When cubic perovskite rubidium magnesium trifluoride is calculated with r²SCAN, the mean atomic volume is 13 A^3/atom.

When trigonal SiGe (P3m1) is calculated with LDA, the bulk modulus B0 is 86 GPa.

We ran optB88-vdW on orthorhombic PtSi₂C₂Sn (Imm2) and found that its mean atomic volume is 14 A^3/atom.

We ran rSCAN on alpha-HScO2 (Pnma) (remark: doubtful) and found that its average electron effective mass is 2.10 m_e.

When trigonal In₃Ag₇ (P3m1) (+0.8% uniaxial deformation along [0001]) is calculated with PBE, the density of states within about 0.2 eV of the Fermi energy is 0.344 states/eV per atom.

When orthorhombic HfAl₂SrO₆ (Imm2) (-4.5% uniaxial deformation along [100]) is calculated with PBE, the distance from Sr to its farthest first-shell neighbor is 2.487 angstrom and the mean transverse strain ε_trans is 1.049 %.

We ran vdW-DF-cx on HfNb2CN2 (I4mm) and found that its density of states within about 0.2 eV of the Fermi energy is 0.304 states/eV per atom.

When orthorhombic Sn₂ZrBa₃O₉ (Cmmm) (-0.75% equibiaxial strain in (001)) is calculated with rigid-ion Morse (force field), the E_strain is 1.731 meV atom⁻¹ and the avg. in-plane stress (+ = tension) is -2.631 GPa.

We ran PBE on rhombohedral Sn₄S₇Se (R3m) and found that its modulus of rigidity (Hill average) is 23.98 GPa, its polycrystalline Young's modulus (Hill) is 59.12 GPa, its stiffness matrix element C11 is 72.11 GPa, its stiffness matrix element C12 is 20.48 GPa and its stiffness matrix element C13 is 16.80 GPa.

We ran optB88-vdW on trigonal Al₂NP (P3m1) (-4.5% equibiaxial strain in (0001)) and found that its E_strain is 49.64 meV atom⁻¹ and its avg. in-plane stress (+ = tension) is -12.31 GPa.

We ran PET-OMat-S (machine-learned potential) on trigonal Ni₅Te₈ (P3̄m1) (-0.8% equibiaxial strain in (112̄0)) and found that its mean atomic volume is 21 A^3/atom.

When orthorhombic VTi₄CN₄ (Immm) (-0.5% equibiaxial strain in (001)) is calculated with PBEsol, the density of states within about 0.2 eV of the Fermi energy is 0.441 states/eV per atom, the E_strain is 0.962 meV atom⁻¹ and the avg. in-plane stress (+ = tension) is -3.259 GPa.

When trigonal Al₃In₃N₄As₂ (P3m1) (-1.5% equibiaxial strain in (0001)) is calculated with r²SCAN, the mean atomic volume is 16 A^3/atom.

We ran GFN1-xTB (tight binding) on MnP-type nickel monosilicide (+3% equibiaxial strain in (001)) (remark: doubtful: it relaxed to a cell whose proportions differ from the given one's by over 8%; without LO-TO splitting) and found that its highest optical phonon frequency at Γ is 274 cm^-1. In experiments on NiSi (Pnma), the highest zone-centre phonon is 398 cm⁻¹ (film, Raman scattering at room temperature).

We ran PBEsol on a 2D sheet of BiSbTe₃ and found that its E_vac − E_VBM is 5.1 eV.

When Ga6As5Sb (Cm) is calculated with PET-OMat-S (machine-learned potential), the modulus of rigidity (Hill average) is 35.13 GPa, the polycrystalline Young's modulus (Hill) is 86.70 GPa, the VRH Poisson's ratio is 0.234, the Vickers hardness HV from an empirical formula is 5.305 GPa, the longitudinal wave velocity of the polycrystalline aggregate is 4.455 km s⁻¹ and the polycrystalline shear wave velocity is 2.625 km s⁻¹.